Compound & Symmetry & System & measured & Functional & Remark & Result \\
\hline
cubic YB6 & Pm-3m, cubic & - & - & TPSS & - & density of states within about 0.2 eV of the Fermi energy 0.121 states/eV per atom \\
tetragonal Ti2HfCN2 & I4mm, tetragonal & - & - & SevenNet-l3i5 (machine-learned potential) & - & Voigt–Reuss–Hill shear modulus 149.1 GPa; Hill-averaged Young's modulus 374.7 GPa; second-order elastic constant C11 474.0 GPa; second-order elastic constant C12 178.9 GPa; second-order elastic constant C13 144.5 GPa; second-order elastic constant C33 432.7 GPa \\
rock-salt BaS & Fm-3m, cubic & - & volume = 32.58 Å³/atom (diffraction) & DFT (PBE) & - & atomic volume 34.1 A^3/atom \\
hexagonal LaBr3 & P63/m, hexagonal & lattice fixed to that of LaCl3 & - & PET-OMAD-S (machine-learned potential) & - & Voigt–Reuss–Hill shear modulus 14.66 GPa; Hill-averaged Young's modulus 39.28 GPa; second-order elastic constant C11 53.03 GPa; second-order elastic constant C12 28.48 GPa; second-order elastic constant C13 38.50 GPa; second-order elastic constant C33 55.25 GPa \\
hexagonal ordered Ti0.5Zr0.5N & P-6m2, hexagonal & - & - & DFT (PBE) & - & density of states within about 0.2 eV of the Fermi energy 0.286 states/eV per atom \\
trigonal GaAl2P2As & P3m1, trigonal & biaxially strained by +3% in the (0001) plane, cell otherwise fixed & - & DFT-LDA & - & orientationally averaged effective hole mass (harmonic average) 0.242 m_e; strain-induced change in total energy 22.62 meV atom⁻¹; mean in-plane stress σ∥ (positive = tensile) 5.472 GPa \\
trigonal GaAl2PSb2 & P3m1, trigonal & - & - & PET-OMAD-S (machine-learned potential) & without LO-TO splitting & highest optical phonon frequency at Γ 405 cm-1 \\
rock-salt SrO & Fm-3m & - & volume = 17.01 Å³/atom (diffraction) & WC & - & atomic volume 16.8 A^3/atom \\